According to RPBE, C15 SrPd<sub>2</sub> (space group #227) (keeping the SrRh<sub>2</sub> lattice) (remark: without LO-TO splitting) has a highest optical phonon frequency at Γ of 221 cm-1. In experiments on unstrained BaTiO3 (tetragonal perovskite, P4mm), the highest zone-centre phonon is 520 cm⁻¹ (powder, 300 K, Raman spectroscopy). According to DFT-PBEsol, BaTiO<sub>3</sub> (barium metatitanate) (space group #221) (keeping the SrTiO<sub>3</sub> lattice) (remark: without LO-TO splitting) has a highest optical phonon frequency at Γ of 518 cm-1. At the PET-MAD-S 1.6 (machine-learned potential) level, Mg<sub>3</sub>Pb<sub>5</sub>S<sub>7</sub>Se (space group #160) (remark: without LO-TO splitting) shows a highest optical phonon frequency at Γ of 317 cm-1. According to MACE-MPA-0 (machine-learned potential), MgZnO<sub>2</sub> (space group #166) (under uniaxial strain of +1% in the [11-20] direction, other dimensions fixed) (remark: without LO-TO splitting) has a highest optical phonon frequency at Γ of 539 cm-1. Measurements on unstrained Al2O3 (corundum, R-3c) find a highest zone-centre phonon of 751 cm⁻¹ (ceramic, Raman backscattering). According to DFT-PBEsol, theta-aluminum(III) oxide ([001] axis strained uniaxially by -1%) (remark: without LO-TO splitting) has a highest optical phonon frequency at Γ of 831 cm-1. According to GFN1-xTB (tight binding), Ga<sub>4</sub>PAs<sub>2</sub>Sb (space group #8) (remark: without LO-TO splitting) has a highest optical phonon frequency at Γ of 305 cm-1. At the PET-OMAD-S (machine-learned potential) level, Li<sub>4</sub>Cl<sub>3</sub>Br (space group #65) ([100] axis strained uniaxially by -3%) (remark: without LO-TO splitting) shows a highest optical phonon frequency at Γ of 416 cm-1. According to DFT-PBEsol, AgO (argentic oxide) (space group #131) ((001) in-plane biaxial strain of +1.6%) (remark: without LO-TO splitting) has a highest optical phonon frequency at Γ of 469 cm-1. Experiment gives unstrained GeO2 (rutile-type, P42/mnm) a highest zone-centre phonon of 873 cm⁻¹ (300 K, micro-Raman spectroscopy). At the DFT-PBE level, rutile germanium(IV) oxide (space group #136) ([001] axis strained uniaxially by -1%) (remark: without LO-TO splitting) shows a highest optical phonon frequency at Γ of 789 cm-1. At the PET-MAD-S 1.6 (machine-learned potential) level, Pb<sub>2</sub>SSe (space group #166) (remark: without LO-TO splitting) shows a highest optical phonon frequency at Γ of 188 cm-1. At the SevenNet-0 (machine-learned potential) level, Na3Cl2Br (space group I4/mmm) (+3% biaxial strain in the (110) plane) (remark: without LO-TO splitting) shows a highest optical phonon frequency at Γ of 183 cm-1. As measured, MgGeO3 (R-3) has a highest zone-centre phonon of 719 cm⁻¹ (powder, 293 K, Raman spectroscopy). At the rigid-ion Morse (force field) level, MgGeO3 (space group I4/mcm) (remark: without LO-TO splitting) shows a highest optical phonon frequency at Γ of 1011 cm-1.